DFT results

orthorhombic SnBaSiS₄ (#40) was studied in DFT (PBE), where its cell volume per atom equals 27.6 Å3/atom. hexagonal TlAuBa (#189) was studied in DFT (PBE), where its cell volume per atom equals 31.3 Å3/atom. Within r2SCAN+rVV10, orthorhombic Mn₄LiAsTe₃ (#17) is found to have a cell volume per atom of 25.7 Å3/atom. cubic Ni₃Sb₄O₆F₆ (#217) was studied in DFT (PBE), where its cell volume per atom equals 14.4 Å3/atom. When Ni3Sb4O6F6 (I-43m) is measured, the volume is 13.87 Å³/atom (293 K, diffraction). Within DFT (r2SCAN), orthorhombic Ni₂LaH₇ (#38) is found to have a cell volume per atom of 7.8 Å3/atom. CaScNTe (P4/nmm) was studied in hybrid DFT (HSE06), where its cell volume per atom equals 22.0 Å3/atom. LiBeSi3N5 (P21) was studied in DFT (PBE), where its cell volume per atom equals 9.2 Å3/atom. triclinic lithium molybdate(IV) (#2) was studied in r2SCAN+U+rVV10, where its cell volume per atom equals 9.2 Å3/atom. Within DFT (r2SCAN), TlCu(CN)2 (P4/mmm) is found to have a cell volume per atom of 20.0 Å3/atom. Within DFT (PBE), trigonal Au₃MgGd₂ (#164) is found to have a cell volume per atom of 22.6 Å3/atom. β′-lithium nickel phosphate was studied in r2SCAN+U, where its cell volume per atom equals 9.6 Å3/atom. As measured, LiNiPO4 (Pnma) has a volume of 9.81 Å³/atom (diffraction). Within DFT (r2SCAN), cubic Ga₂BeO₄ (#227) is found to have a cell volume per atom of 9.0 Å3/atom. Within DFT (PBE), tetragonal zinc(II) sulfate (#82) is found to have a cell volume per atom of 16.0 Å3/atom. In experiments on ZnSO4 (Pnma), the volume is 11.48 Å³/atom (diffraction). Within DFT (PBEsol), tetragonal PbTl₂Br₄ (#122) is found to have a cell volume per atom of 30.7 Å3/atom. orthorhombic Ta₂ThN₄ (#25) was studied in DFT (r2SCAN), where its cell volume per atom equals 13.7 Å3/atom. Within DFT (r2SCAN), hexagonal KBC₇ (#187) (ISPIN = 1) is found to have a cell volume per atom of 13.1 Å3/atom.